DFT results

- TiHf2TaSi4 (Pmmm, #47): r2SCAN+rVV10 density of states within about 0.2 eV of the Fermi energy 0.487 states/eV per atom
- HfPt2Al (Fm-3m, #225): HSE06 density of states within about 0.2 eV of the Fermi energy 0.425 states/eV per atom, average band velocity magnitude at EF 7.713 10⁵ m/s
- Ni5InP (P4/mmm, #123): r²SCAN density of states within about 0.2 eV of the Fermi energy 0.218 states/eV per atom, polycrystalline shear modulus in the Voigt-Reuss-Hill approximation 81.95 GPa, polycrystalline Young's modulus (Hill) 214.8 GPa, single-crystal elastic constant C11 278.3 GPa, single-crystal elastic constant C12 163.9 GPa, single-crystal elastic constant C13 130.0 GPa
- Ba2FeTaO6 (P4/mmm, #123), +1.6% (001) biaxial strain, out-of-plane dimension fixed: BLYP (remark: not the ground state) density of states within about 0.2 eV of the Fermi energy 0.221 states/eV per atom, near-EF spin polarization -67.36 %, maximum local spin moment 3.691 μ_B, strain energy 7.055 meV atom⁻¹, avg. in-plane stress (+ = tension) 4.833 GPa
- CrB-type NbB, +2% strain applied along the [100] axis: PBEsol density of states within about 0.2 eV of the Fermi energy 0.239 states/eV per atom, average band velocity magnitude at EF 5.836 10⁵ m/s, strain energy 5.675 meV atom⁻¹, uniaxial tensile stress (negative in compression) 8.124 GPa
- Be5Fe (F-43m, #216), -3% strain applied along the [001] axis: LDA density of states within about 0.2 eV of the Fermi energy 0.554 states/eV per atom, near-EF spin polarization -29.28 %, maximum local spin moment 0.927 μ_B, magnetocrystalline anisotropy K per atom (K > 0 for an easy axis) -0.004 meV atom⁻¹, MAE density (easy axis if positive) -0.089 MJ/m³, element-resolved orbital moment for the most magnetic element 0.086 μ_B
- Au5Zn (P-62m), -0.5% uniaxial strain along [0001]: PBEsol density of states within about 0.2 eV of the Fermi energy 0.279 states/eV per atom, strain energy 0.227 meV atom⁻¹, uniaxial tensile stress (negative in compression) -0.404 GPa
- cubic Mn3Ga (Fm-3m, #225), at a pressure of 1.5 GPa: r²SCAN (remark: doubtful: the cell isn't fully relaxed) density of states within about 0.2 eV of the Fermi energy 0.786 states/eV per atom, average band velocity magnitude at EF 2.521 10⁵ m/s, near-EF spin polarization -25.06 %, maximum local spin moment 3.690 μ_B; vs experiment: Mn3Ga (I4/mmm) at ambient pressure: ordered moment 2 μB (powder, for Mn, neutron diffraction)
- AuRh7 (Fm-3m, #225), +2.4% strain applied along the [110] axis: r2SCAN+rVV10 density of states within about 0.2 eV of the Fermi energy 1.594 states/eV per atom, strain energy 7.816 meV atom⁻¹, uniaxial tensile stress (negative in compression) 7.161 GPa
- Au2NiSn (R3m, #160), under +3.6% shear between [1-100] and [0001]: HSE06 density of states within about 0.2 eV of the Fermi energy 0.379 states/eV per atom, average band velocity magnitude at EF 8.636 10⁵ m/s, strain energy 0.778 meV atom⁻¹, shearing stress (τ) 0.458 GPa
- Ta2Au (C2/m, #12), with the lattice vectors of V2Au: HSE06 density of states within about 0.2 eV of the Fermi energy 0.542 states/eV per atom
- GeSeTe (P21/m, #11): LDA+SOC density of states within about 0.2 eV of the Fermi energy 0.103 states/eV per atom